* Sn3C2Ge (space group I-4m2): PBE+D3(BJ) calculated energy gap 0.00 eV
* CdI2-type hafnium diselenide: GW (G0W0 from LDA) calculated energy gap 0.80 eV [measured: band gap = 1.1 eV]
* kyawthuite (bismuth antimonate) (space group C2/c), +2% (001) biaxial strain: HSE06@PBE (remark: doubtful: the k-points may have missed a band edge, or a crossing of bands) calculated energy gap 4.06 eV
* HfPtS4 (space group P2/m), +3% uniaxial strain along [100], other dimensions held: HSE06@PBE calculated energy gap 1.36 eV